## double perovskite Sr₂AlSbO₆, P = 10 GPa
rSCAN results
calculated lowest direct band-gap energy E_dir: 3.139 eV

## TiMo₇ (C2/m), uniaxial strain ∥ [001]: -3%
DFT (LDA) results
remark: doubtful
strain energy per atom: 12.46 meV per atom

## B₄P₂AsSb (R3m)
DFT (PBE) results
electron effective mass: 0.31 m_0

## Sn₄Ge₂SeTe₅ (P3m1), -3% isotropic strain within the (0001) plane
SevenNet-0 (machine-learned potential) results
strain energy per atom: 9.154 meV per atom
average in-plane stress (tensile positive): -1.665 GPa

## L12 Pd₃Fe
DFT (PBEsol) results
elastic tensor component C12: 168.1 GPa
elastic tensor component C44: 109.5 GPa
largest local spin magnetic moment μ_spin: 3.256 μB
Poisson's ratio from the Hill-averaged bulk and shear moduli: 0.326
longitudinal wave velocity of the polycrystalline aggregate: 5.237 km s⁻¹
transverse elastic wave velocity in the polycrystal: 2.660 km s⁻¹
measured: C44 = 90 GPa (L12 ordered (Cu3Au type), 80 K), ordered moment = 3.1 μB (Cu3Au type, for Fe, atomically ordered, neutron diffraction)

## magnesium phosphide (P-3m1)
PBE0@PBE results
calculated lowest direct band-gap energy E_dir: 3.227 eV
measured: Mg3P2 (Ia-3): band gap = 1.6 eV (approximate value)

## LuYO3 (P63/mmc)
DFT (PBE) results
electron effective mass: 0.39 m_0

## GeSi3 (P3m1)
GW (G0W0 from LDA) results
calculated band gap: 0.83 eV

## Fe2CoNi (I4/mmm)
DFT (PBEsol) results
remark: doubtful
density of states within about 0.2 eV of the Fermi energy: 0.980 states/eV per atom
spin polarization P close to the Fermi level: -53.33 %

## MgZnO₂ (P3m1), uniaxial strain ∥ [11-20]: -2.4%
HSE06@PBE results
calculated band gap: 3.42 eV
measured: Mg0.5Zn0.5O (alloy): band gap = 4.5 eV (film)

## BaPbHf₂O₆ (I4mm)
DFT (LDA) results
harmonic average of the effective mass of holes over crystal directions: 1.038 m_0

## elpasolite (dipotassium sodium hexafluoroaluminate)
DFT (r2SCAN) results
remark: doubtful
harmonic average of the effective mass of holes over crystal directions: 3.603 m_0

## As₂Sb₂Se₃Te₃ (Cm), P = 4.5 GPa
PBE+D3(BJ) results
volume: 24.6 A^3/atom

## CSi7 (R3)
DFT (r2SCAN) results
volume: 15.9 A^3/atom

## In₃GaSb₃As (Amm2)
DFT (r2SCAN) results
remark: doubtful
density of states within about 0.2 eV of the Fermi energy: 0.045 states/eV per atom

## Ruddlesden-Popper barium orthostannate (I4/mmm)
DFT (PBE) results
volume: 17.5 A^3/atom
measured: volume = 16.17 Å³/atom (diffraction)